Computed values

UAl2Ge [P4/mmm, No. 123]
functional: r²SCAN
E_f: -0.33 eV atom⁻¹

Na2Rh12Si7 [P-6]
functional: r²SCAN
E_f: -0.75 eV atom⁻¹

Lu2Fe3Al [R-3m, No. 166]
functional: r²SCAN
E_f: -0.20 eV atom⁻¹

SrZr63 [Im-3m, No. 229]
functional: r²SCAN
E_f: 0.13 eV atom⁻¹

HfPdGe [P2_1/m, No. 11]
functional: r²SCAN
E_f: -0.86 eV atom⁻¹

ε-Bi2O3
functional: r²SCAN
E_f: -1.28 eV atom⁻¹
experiment: Bi2O3 (monoclinic, P21/c): formation enthalpy -574 kJ/mol (298 K)

U3Ni4Si4 [Immm]
functional: r²SCAN
E_f: -0.60 eV atom⁻¹

NaInTe2 [I4/mcm]
functional: r2SCAN+rVV10
E_f: -0.73 eV atom⁻¹

hexagonal Na3Sb [P6_3/mmc, No. 194]
functional: r2SCANh
E_f: -0.59 eV atom⁻¹
experiment: formation enthalpy -200 kJ/mol (298 K, thermochemical tables)

Cs2AgNbS4 [Fddd, No. 70]
functional: r²SCAN
E_f: -1.25 eV atom⁻¹

TaTe4 [P4/mcc, No. 124]
functional: r2SCAN+rVV10
E_f: -0.28 eV atom⁻¹

Bi4As2S3 [P-3m1, No. 164]
functional: HSE06+D3
E_f: -0.19 eV atom⁻¹

Ti3NbPb2C2 [P3m1, No. 156]
functional: r2SCAN+rVV10
E_f: -0.62 eV atom⁻¹

Cu3ScO6 [Cmmm, No. 65]
functional: r²SCAN
E_f: -1.38 eV atom⁻¹

Lu3Pd2Ga9 [Immm, No. 71]
functional: r²SCAN
E_f: -0.64 eV atom⁻¹

YPtAl5 [P4/mmm]
functional: r²SCAN
E_f: -0.67 eV atom⁻¹

Ti2AlSi3 [Amm2, No. 38]
functional: r²SCAN
E_f: -0.55 eV atom⁻¹

ScCrO3 [R3c]
functional: r²SCAN
E_f: -3.11 eV atom⁻¹

CaMg2Ga4 [C2/c, No. 15]
functional: r²SCAN
E_f: -0.33 eV atom⁻¹

CaHf3N4 [Cmmm]
functional: r²SCAN
E_f: -1.85 eV atom⁻¹

LaMg3Ag2 [P6/mmm]
functional: r²SCAN
E_f: -0.23 eV atom⁻¹

LaPdPt3B [P6/mmm, No. 191]
functional: r²SCAN
E_f: -0.87 eV atom⁻¹

MnGa2 [P4/mmm]
functional: GGA-PBEsol
E_f: -0.13 eV atom⁻¹

RbPN2 [I-42d, No. 122]
functional: r2SCAN+rVV10
E_f: -0.72 eV atom⁻¹

UMn6Ge6 [P6/mmm, No. 191]
functional: r²SCAN
E_f: -0.19 eV atom⁻¹

AgMg2AlSe4 [I-42m, No. 121]
functional: r2SCAN+rVV10
E_f: -1.08 eV atom⁻¹

BaZn7O8 [P3m1, No. 156]
functional: HSE
E_f: -1.58 eV atom⁻¹

double perovskite Sr2CdTeO6
functional: r2SCAN+rVV10
E_f: -2.25 eV atom⁻¹

La3C2 [R-3m, No. 166]
functional: r2SCAN+D4
E_f: -0.19 eV atom⁻¹

CaCO3 [P-1, No. 2]
functional: HSE
E_f: -2.34 eV atom⁻¹
experiment: CaCO3 (R-3c): formation enthalpy -1206.9 kJ/mol, or -2.5017 eV/atom (298 K)

ordered Ga0.75Al0.25As0.0625P0.9375 [R3m, No. 160]
functional: r2SCANh
E_f: -0.59 eV atom⁻¹

Mg2ZnSb2 [P3m1, No. 156]
functional: r²SCAN
E_f: -0.35 eV atom⁻¹